{"formula": "AgCu2TaS4", "sg": "P-42m", "xc": "DFT (r2SCAN)", "formation energy [eV per atom]": -0.68}
{"formula": "LiTi2SbO6", "sg": "R3", "xc": "DFT (r2SCAN)", "volume [Å³ per atom]": 11.5}
{"formula": "RbKSe", "sg": "P4/nmm", "xc": "the Bethe-Salpeter equation (on r2SCAN's bands)", "binding energy of the lowest singlet exciton by the Bethe-Salpeter equation [eV]": 0.395, "height of the first bright exciton above the lowest singlet [meV]": 175, "total oscillator strength of the first bright exciton [per nm³]": 1.42, "best-polarised oscillator strength of the first bright exciton [per nm³]": 2.1}
{"formula": "Lu(BF4)F2", "sg": "Pnma", "xc": "DFT (r2SCAN)", "density [g/cm³]": 4.81, "energy above competing phases [meV/atom]": 16, "cohesive energy [eV/atom]": 5.68}
{"formula": "AsBa₂Cl", "sg": "R3̄m", "xc": "r2SCAN+rVV10", "volume [Å³ per atom]": 36.3}
{"formula": "BiLi₂", "sg": "Cmcm", "xc": "r2SCAN+rVV10", "magnetic moment [μB per atom]": 0.00}
{"formula": "KSiY", "sg": "P4/nmm", "xc": "DFT (r2SCAN)", "volume [Å³ per atom]": 34.5}
{"formula": "triclinic BiO₄Ta", "observed": "BiO4Ta (phase not stated): static permittivity 43.5 (ceramic, microwave frequency)", "xc": "hybrid DFT (HSE06)", "static dielectric constant": 49.5}
{"formula": "Cd₄PdPr", "sg": "Cmcm", "xc": "DFT (r2SCAN)", "density [g/cm³]": 8.40, "states at Fermi level [per eV per atom]": 0.619}
{"formula": "InGaS2", "sg": "R3m", "xc": "r2SCAN+rVV10, averaged at 300 K", "mean hole mass [mₑ]": 0.48}
{"formula": "AsGa₂S₂", "sg": "P3̄m1", "xc": "r2SCAN+rVV10", "magnetic moment [μB per atom]": 0.00}
{"formula": "Cu2HgI4", "sg": "P-42m", "observed": "volume 32.40 Å³/atom (diffraction)", "xc": "DFT (r2SCAN)", "volume [Å³ per atom]": 33.6}